At the r2SCAN meta-GGA level, triclinic CoZr15O32 [#1] shows a volume per atom of 11.2 A^3/atom.
According to r2SCAN meta-GGA, orthorhombic La3PbSn6 [#65] has a volume per atom of 29.2 A^3/atom.
According to r2SCAN meta-GGA, monoclinic Zn2Si2Sb3P [#5] has a volume per atom of 25.0 A^3/atom.
At the r2SCAN+rVV10 level, Ba3NiO4 [R-3c] shows a volume per atom of 18.1 A^3/atom.
According to r2SCAN meta-GGA, β-Rb2CO3 has a volume per atom of 18.5 A^3/atom. Experimentally, Rb2CO3 (Pnma) has a volume of 19.13 Å³/atom (diffraction).
At the r2SCAN+rVV10 level, AgAl3As2Te2 [P-4m2] shows a volume per atom of 26.3 A^3/atom.
According to r2SCAN meta-GGA, Heusler LuCu2In (no spin) has a volume per atom of 17.1 A^3/atom. When LuCu2In (Fm-3m) is measured, the volume is 17.24 Å³/atom (diffraction).
At the r2SCAN meta-GGA level, rhombohedral Cu3TaSe3S [#160] shows a volume per atom of 22.2 A^3/atom.